According to r2SCAN+rVV10, PbBrCl3 [P2_1/m] has a volume of 31 Å³/atom.
At the a learned potential, quasi-harmonic to first order, on a structure that the potential relaxed and DFT didn't level, CeCo2B6 [Immm] shows a mean linear thermal expansion at 300 K by a learned potential of 6.7 10⁻⁶/K, a mean linear thermal expansion from 300 to 1000 K by a learned potential of 8.6 10⁻⁶/K, a mean Grüneisen parameter at 300 K by a learned potential of 1.44, a thermal pressure coefficient at 300 K by a learned potential of 4.41 MPa/K, a thermal expansion along a at 300 K by a learned potential of 7.2 10⁻⁶/K and a thermal expansion along b at 300 K by a learned potential of 8.7 10⁻⁶/K.
At the DFT (r2SCAN) level, ThPtAu [I4/mmm] shows an energy above competing phases of 28 meV/atom.
At the DFT (r2SCAN) level, CaPt2O4 [P4_2/mmc] shows a density of 8.89 g/cm³, an energy above competing phases of 118 meV/atom, a cohesive energy of 4.87 eV/atom and a states at Fermi level of 0.65 per eV per atom.
According to DFT (r2SCAN), Li3Pt2H3 [I4/mmm] has a resistivity at 300 K of a square wire 8 nm wide in r2SCAN of 18.2 μΩ cm.
At the DFT (r2SCAN) level, AgSbSe2 (silver antimony diselenide) [R-3m] shows a volume of 24 Å³/atom.
As measured, KBH4 (P42/nmc) has a volume of 12.01 Å³/atom (diffraction). At the r2SCAN+rVV10 level, KBH4 [P63mc] shows a volume of 11 Å³/atom.
According to DFT (r2SCAN), BaAgCuGeSe4 [I-4] has a density-of-states mass of the electrons of 0.18 mₑ, an electron mass in the lightest direction of 0.15 mₑ, an electron mass in the heaviest direction of 0.27 mₑ, an electrons' distance to the next band at their edge of 2.26 eV, a density-of-states mass of the holes of 1.18 mₑ and a hole mass in the lightest direction of 0.96 mₑ.
At the DFT-PBEsol level, Ti2Ag2Al [I4/mmm] (wavelength: 300, thickness: 10) shows a yellowness b* of 4, a chroma C* of 5, a share of sunlight that a flat surface absorbs of 40 %, a transmittance of daylight through a film 10 nm thick of 21 %, a width of the hyperbolic range of photon energy of 0.00 eV and a contrast of the reflectance between polarisations at 300 nm of 3 points.
According to r2SCAN, for the best-conducting or the mean polarisation, YAl [Pm-3m] has a photon energy at which transitions between bands give an ε2 of 1 for the best-conducting or the mean polarisation of 0.43 eV and an energy of the lowest plasmon for the best-conducting or the mean polarisation of 13.70 eV.
According to DFT (r2SCAN), BaNdO(BO3) [Amm2] has a density of 5.53 g/cm³ and an energy above competing phases of 0 meV/atom.
According to DFT (r2SCAN), Ag2CuAsS4 [I-4] has a formation energy of -0.2 eV/atom.